Simulation summary

## orthorhombic ordered Si0.5Ge0.5 (space group Pmma), (010) biaxial strain, ε = -3%
DFT (PBE) results
lowest optical phonon at the zone centre (negative if imaginary): 93.25 cm⁻¹

## tetragonal Sr2CuTeO6 (strontium copper tellurate) (space group I4/m)
SevenNet-0 (machine-learned potential) results
elastic constant C44: 16.06 GPa
Poisson's ratio (Hill average): 0.381
longitudinal speed of sound in a polycrystal: 4.983 km/s
transverse speed of sound in a polycrystal: 2.188 km/s
elastic Debye temperature: 312.4 K
experiment: Debye temperature = 381 K (polycrystal, calorimetric, T^3 term of the heat capacity below 10 K)

## CdTiCl6, sheet
DFT (PBE) results
remark: without LO-TO splitting
highest zone-center phonon frequency: 362 cm-1

## rhombohedral ZrSiC2 (space group R3m), uniaxially strained by +0.8% along [0001]
DFT (PBEsol) results
lattice constant a: 3.280 Å
lattice constant c: 17.02 Å
density: 4.503 g/cm³
mean distance to the nearest neighbour: 1.976 Å
shortest distance from Zr to its first shell of neighbours: 2.114 Å
longest distance from Zr to its first shell of neighbours: 2.257 Å

## trigonal SnSi2CGe2 (space group P3m1)
DFT (PBE) results
remark: doubtful: the cell's symmetry or starting geometry may have kept it from a lower structure
formation energy: 0.50 eV/atom

## trigonal AgAlTe2 (silver aluminum telluride) (space group P3m1)
DFT (PBEsol) results
density of states within about 0.2 eV of the Fermi level: 0.191 states/eV per atom
mean Fermi velocity: 2.889 10⁵ m/s

## NaLa2FeO6 (space group R-3)
DFT (PBEsol) results
net magnetic moment: 0.30 μB/atom

## hexagonal molybdenum aluminum carbide (Mo4AlC3) (space group P6_3/mmc), uniaxially strained by +3% along [11-20]
DFT-LDA results
density of states within about 0.4 eV of the Fermi level: 0.631 states/eV per atom